Calculated properties

Calculations on Mo1 Ta1 W6 (No. 10) with PET-OMAD-S (machine-learned potential) yield a V/N of 16 Å³ per atom. Calculations on ordered AlIn0.5Ga0.5O3 (No. 187) with SevenNet-0 (machine-learned potential) yield a V/N of 11 Å³ per atom. Calculations on Mn2 O7 Ta2 (No. 227) ((001) biaxial strain, ε = -0.8%) with PBE (remark: not the ground state) yield a V/N of 12 Å³ per atom. With PBE, we obtain for CoSe (Cmcm) (+2% biaxial strain in the (001) plane, other dimensions held) a DOS near EF (about ±0.4 eV) of 0.947 states/eV per atom, a maximum local spin moment of 1.023 μB, a strain energy per atom of 6.616 meV per atom and an average in-plane stress (tensile positive) of 3.882 GPa. Calculations on Ge2 Mg1 Y2 (No. 127) with PBE yield a V/N of 23 Å³ per atom. With PBEsol, we obtain for ordered In0.5Al0.5Sb (No. 156) (-1% uniaxial strain parallel to [11-20]) a lowest zone-center optical phonon frequency (negative if imaginary) of 34.85 cm^-1. Calculations on EuGe2-type CaSi2 (ε_biax = -2.25% in the (11-20) plane, all other strains zero) with WC yield a DOS near EF (about ±0.2 eV) of 0.201 states/eV per atom and an average electron speed at the Fermi level of 6.513 10⁵ m/s. Calculations on Al1 As3 Ga1 In1 (No. 156) with PBE0 yield a calculated Eg of 1.7 eV. With WC, we obtain for Os1 Ru1 (No. 65) a DOS near EF (about ±0.2 eV) of 1.458 states/eV per atom, an average electron speed at the Fermi level of 4.671 10⁵ m/s, a spin polarization ratio near the Fermi energy of 11.21 % and a maximum local spin moment of 0.562 μB. With rev-vdW-DF2, we obtain for W3MoS2Se6 (P3m1) (-2% uniaxial strain along [1-100]) a V/N of 20 Å³ per atom. With LDA, we obtain for 1T-HfS2 (No. 164) a lowest zone-center optical phonon frequency (negative if imaginary) of 152.5 cm^-1. With MACE-MPA-0 (machine-learned potential), we obtain for Al1 Au2 Bi1 O4 (No. 164) a lowest zone-center optical phonon frequency (negative if imaginary) of 35.15 cm^-1. With SevenNet-0+D3(BJ) (machine-learned potential), we obtain for Ga5 In2 N7 (No. 119) ((001) biaxial strain, ε = +1.6%) a V/N of 13 Å³ per atom. With PET-OMAD-S (machine-learned potential), we obtain for Au1 Br1 (No. 216) a V/N of 28 Å³ per atom. When Au1 Br1 (I41/amd) is measured, the volume is 27.85 Å³/atom (diffraction). Calculations on Co1 Fe5 Ni4 (No. 10) ((001) biaxial strain, ε = +1%) with PBE yield a DOS near EF (about ±0.2 eV) of 0.726 states/eV per atom, a spin polarization ratio near the Fermi energy of -50.38 % and a maximum local spin moment of 2.664 μB. Calculations on Ni1 Ru1 (No. 123) with PBE yield a DOS near EF (about ±0.2 eV) of 1.415 states/eV per atom and an average electron speed at the Fermi level of 3.603 10⁵ m/s.